PBEsol run on ordered La₂PtPdAs₁.₅P₀.₅ [Cm, No. 8], Cm order finished: volume = 21.4 Å³/atom
PET-OMat-S (machine-learned potential) run on ordered Mg₀.₂₅Hg₀.₂₅Zn₀.₅Te₀.₂₅Se₀.₇₅ [Cm, No. 8], -3% biaxial strain in the (001) plane finished: volume = 26.9 Å³/atom
MACE-MPA-0 (machine-learned potential) run on LiZrNiIn [P4/nmm, No. 129] finished: volume = 17.0 Å³/atom
rev-vdW-DF2 run on SnPt₄S₄Se₆ [P3m1, No. 156] finished: volume = 20.7 Å³/atom
MACE-MPA-0+D3(BJ) (machine-learned potential) run on C₇H₈Cl₂O₄ [C2, No. 5], at 4 GPa finished: volume = 10.0 Å³/atom [lab value: C7H8Cl2O4 (C2) at ambient pressure: volume 11.42 Å³/atom (100 K, diffraction)]
PBEsol run on LaAlB₂O₆ [R3̄, No. 148] finished: volume = 10.5 Å³/atom
r²SCAN run on Cd₃SeTe₂ [I4/mmm, No. 139] finished: volume = 26.7 Å³/atom
PET-OMat-S (machine-learned potential) run on Ba₂CaAu [Pmmn, No. 59] finished: volume = 45.4 Å³/atom
PET-MAD-S 1.6 (machine-learned potential) run on Al3GaP4S12Se4 [P1], +1% biaxial strain in the (001) plane finished: volume = 24.2 Å³/atom
PBEsol run on La₂Fe₁₇ [R3̄m, No. 166], -2% biaxial strain in the (0001) plane finished: volume = 12.7 Å³/atom
r²SCAN run on Pd₃Cu₂ [R3̄m, No. 166] finished: volume = 13.7 Å³/atom
PBEsol run on CrVO₄ [C2/m, No. 12] finished: volume = 11.0 Å³/atom [lab value: CrVO4 (Cmcm): volume 11.38 Å³/atom (diffraction)]
PBEsol run on YScGaN₃ [Imm2, No. 44], at 5 GPa finished: volume = 11.5 Å³/atom
rev-vdW-DF2 run on W2TiS2Se4 [P3m1] finished: volume = 20.5 Å³/atom
rVV10 run on C₃ClBrTe₃ [P2₁/c, No. 14], at 4 GPa finished: volume = 22.5 Å³/atom
PBEsol run on Zr₂P₂Te [Immm, No. 71] finished: volume = 24.0 Å³/atom